PET-OMat-S (machine-learned potential) run on anatase-type tin(IV) oxide [#141], -1% [110] uniaxial strain finished: energy relative to the unstrained cell = 0.495 meV/atom, uniaxial stress, positive in tension = -1.067 GPa
DFT-PBE run on silicon dicarbide [#164], biaxially strained by -0.5% in the (0001) plane finished: calculated band gap = 0.00 eV
DFT (LDA) run on GeSi3 [R3m], -2% biaxial strain in the (0001) plane (remark: without LO-TO splitting) finished: highest zone-center phonon = 522 cm-1 [experimental value: Si0.75Ge0.25 (diamond-type random alloy, Fd-3m): highest zone-centre phonon = 502 cm⁻¹ (film, 300 K, Raman scattering)]
r2SCAN+rVV10 run on carborundum [#187], -2% [1-100] uniaxial strain finished: electron effective mass = 0.42 m_e [experimental value: unstrained SiC (alpha, wurtzite, P63mc): electron mass = 0.6 m_e (300 K)]